formula & space group & case & method & remark & result & expt. \\
\hline
ilmenite-type lithium metaniobate & No. 148 & - & CHGNet 0.3.0 (machine-learned potential) & without LO-TO splitting & highest-frequency Γ mode without LO–TO splitting 715 cm^-1 & highest zone-centre phonon 738 cm⁻¹ (powder, Raman scattering) \\
Cs$_4$RbCuO$_2$Te & No. 123 & - & MACE-MPA-0 (machine-learned potential) & - & bulk modulus K 20 GPa & - \\
KLiBe$_2$P$_2$ & No. 12 & - & r²SCAN & - & highest Γ-point phonon frequency of the simulation cell 651.4 cm^-1 & - \\
Y$_2$In$_2$Se$_5$S & No. 8 & -3% uniaxial strain parallel to [001] & r2SCAN+D3(BJ) & - & a 20.34 Å; b-axis length 4.169 Å; c-axis length 6.910 Å; ρ 4.979 g/cm^3; mean NN distance 2.624 Å; shortest Se nearest-neighbour distance 2.529 Å & - \\
In3BN2P2 & P-4m2 & - & MACE-MPA-0 (machine-learned potential) & - & formation enthalpy 0.09 eV/atom & - \\
H$_4$SnNBr$_3$ & No. 146 & - & r2SCAN+rVV10 & - & harmonic average of the effective mass of holes over crystal directions 0.290 m_e & - \\
A-type yttrium sesquioxide & - & [0001]–[11$\bar{2}$0] shear strain: +3.6% & GGA-PBEsol & - & calculated E$_g$^dir 4.495 eV & unstrained Y2O3 (Ia-3): band gap 5.6 eV (approximate) \\
Sc$_2$Rh$_6$B & No. 225 & at the lattice parameters of Ti$_2$Rh$_6$B & r2SCAN+D3(BJ) & - & calculated E$_g$ 0.00 eV & - \\
SiGe$_9$ & No. 8 & - & r²SCAN & - & calculated E$_g$ 0.56 eV & - \\
HfRuCoAl & No. 216 & at the lattice parameters of HfRuIrAl & PBEsol+DMFT & - & calculated E$_g$ 0.00 eV & - \\
Ti3Ir2Si3 & P-62m & - & GGA-PBEsol & without LO-TO splitting & highest-frequency Γ mode without LO–TO splitting 454 cm^-1 & - \\
RbKAuAs & Ama2 & - & r2SCAN+D4 & - & formation enthalpy -0.58 eV/atom & - \\
Ir$_3$InAl$_2$ & No. 123 & at the lattice parameters of Ni$_3$InAl$_2$ & HSE12s & - & calculated E$_g$ 0.00 eV & - \\
In$_4$BiSb$_3$ & No. 107 & - & r²SCAN & - & N(E) within ~0.2 eV of E$_F$ 0.311 states/eV per atom & - \\
CuZn$_2$GaTe$_4$ & No. 121 & ε$_{biax}$ = -1.6% in the (100) plane & MACE-MPA-0 (machine-learned potential) & - & lowest zone-center optical phonon frequency (negative if imaginary) 53.63 cm^-1 & - \\
Rb$_2$ZrI$_6$ & No. 225 & - & GGA-PBEsol & - & bulk modulus K 12 GPa & - \\
ZnRhF$_6$ & No. 148 & - & PET-OMat-S (machine-learned potential) & without LO-TO splitting & highest-frequency Γ mode without LO–TO splitting 578 cm^-1 & - \\
WCuSe$_2$ & No. 186 & - & HISS & - & N(E) within ~0.2 eV of E$_F$ 0.278 states/eV per atom & - \\
BaMgCO$_3$F$_2$ & No. 176 & - & SevenNet-0 (machine-learned potential) & - & lowest zone-center optical phonon frequency (negative if imaginary) 57.29 cm^-1 & - \\
SnSiC & P-3m1 & -1.5% uniaxial strain along [1-100] & GGA-PBEsol & - & average volume per atom 17.5 Å3/atom & - \\
La$_2$Co$_4$Ge$_3$As & No. 38 & - & MACE-MPA-0 (machine-learned potential) & - & G$_{VRH}$ 59.84 GPa; E$_{Hill}$ 151.5 GPa; Poisson's ratio (Hill) 0.266; speed of sound (longitudinal, polycrystalline) 4.891 km/s; aggregate shear-wave velocity V$_S$ 2.763 km/s; θ$_D$ from the mean sound velocity 355.3 K & - \\
KAcPb2Se4 & I4/mmm & - & PET-MAD-S 1.6 (machine-learned potential) & - & formation enthalpy -1.33 eV/atom & - \\
IrSbTe & No. 29 & - & HSE & - & calculated E$_g$^dir 1.387 eV & - \\
Sr$_4$AsP & No. 63 & - & HSE & - & calculated E$_g$ 0.00 eV & - \\
BaAgGa3 & I4mm & +2.4% biaxial strain in the (001) plane & BLYP & - & ⟨σ$_∥$⟩ (tension positive) 1.116 GPa & - \\
potassium sulfhydrate (KHS) & No. 11 & ε$_{biax}$ = +1.2% in the (001) plane & BEEF-vdW & - & calculated E$_g$ 3.33 eV & - \\
Sr$_2$Ni$_2$GaGe & No. 99 & - & PBEsol+SOC & - & N(E) within ~0.2 eV of E$_F$ 0.790 states/eV per atom & - \\
Rb$_2$TlGaSe$_6$ & No. 8 & at the lattice parameters of K$_2$TlGaSe$_6$ & optB88-vdW & doubtful: the gap is so narrow that the bands may be crossed or inverted & calculated E$_g$ 0.13 eV & - \\
W$_2$P$_3$ & No. 187 & - & LAK & - & N(E) within ~0.2 eV of E$_F$ 0.216 states/eV per atom & - \\
RbK3Zn2Se4 & Cm & - & HSE & - & calculated E$_g$^dir 3.168 eV & - \\
Hf$_3$Ge$_3$N$_8$ & No. 166 & +3% biaxial (11$\bar{2}$0) strain at constant perpendicular cell length & PBE0 & - & calculated E$_g$^dir 3.118 eV & - \\
CdZn3S4 & R3m & at 0.5 GPa & r²SCAN & - & a 3.873 Å; c-axis length 38.40 Å; ρ 4.363 g/cm^3; mean NN distance 2.347 Å; average of the 4 shortest interatomic distances from the Zn site 2.348 Å & - \\